{"compound": "orthorhombic Ba5SrTi4O14", "space_group": "Amm2, #38", "system": "-0.5% [001] uniaxial strain", "method": "r2SCAN", "energy relative to the unstrained cell [meV/atom]": 0.277, "uniaxial stress, positive in tension [GPa]": -0.927}
{"compound": "orthorhombic Fe2TlTe3", "space_group": "Cmcm, #63", "system": "collinear uudd ordering", "method": "HSE06", "calculated band gap [eV]": 0.00}
{"compound": "rhombohedral BAl6N6Sb", "space_group": "R3m, #160", "method": "MACE-MPA-0 (machine-learned potential)", "elastic constant C11 [GPa]": 145.9, "elastic constant C12 [GPa]": 229.9, "elastic constant C13 [GPa]": 73.19, "elastic constant C33 [GPa]": 230.2, "elastic constant C44 [GPa]": 25.56}
{"compound": "trigonal MgZn7S5Se3", "space_group": "P3m1, #156", "method": "r2SCAN", "hole mass (harmonic mean over directions) [m_e]": 0.450}
{"compound": "tetragonal Ru5CoNi2", "space_group": "I4/mmm, #139", "system": "under 4 GPa pressure", "method": "r2SCAN", "change in volume [%]": -1.376}
{"compound": "hexagonal Pd5Ni", "space_group": "P-62m, #189", "method": "EAM (force field)", "remark": "without LO-TO splitting", "highest zone-center phonon [cm-1]": 214}
{"compound": "trigonal ZnGeSe", "space_group": "P3m1, #156", "method": "PBEsol", "lowest optical phonon at the zone centre (negative if imaginary) [cm⁻¹]": 53.48}
{"compound": "cubic perovskite BaNbO3", "system": "under 6 GPa pressure", "method": "PBEsol", "volume [Å³/atom]": 13.2, "experimental value": "BaNbO3 (Pm-3m) at ambient pressure: volume 13.18 Å³/atom (diffraction)"}
{"compound": "tetragonal Gd2ScO2", "space_group": "I4/mmm, #139", "method": "HSE06", "largest spin moment on one atom [μB]": 6.934}
{"compound": "monoclinic NaSbO2", "space_group": "C2/c, #15", "method": "MACE-MPA-0 (machine-learned potential)", "shear modulus (Hill average) [GPa]": 19.00, "Young's modulus (Hill average) [GPa]": 48.65, "Poisson's ratio (Hill average)": 0.280, "longitudinal speed of sound in a polycrystal [km/s]": 3.692, "transverse speed of sound in a polycrystal [km/s]": 2.040, "elastic Debye temperature [K]": 268.2}
{"compound": "monoclinic IrBi2", "space_group": "C2/m, #12", "method": "PBEsol", "density of states within about 0.2 eV of the Fermi level [states/eV per atom]": 0.517, "shear modulus (Hill average) [GPa]": 16.12, "Young's modulus (Hill average) [GPa]": 43.83, "Poisson's ratio (Hill average)": 0.359, "longitudinal speed of sound in a polycrystal [km/s]": 2.340, "transverse speed of sound in a polycrystal [km/s]": 1.096}
{"compound": "cubic DyAuPd4", "space_group": "F-43m, #216", "method": "PET-OMat-S (machine-learned potential)", "bulk modulus [GPa]": 133}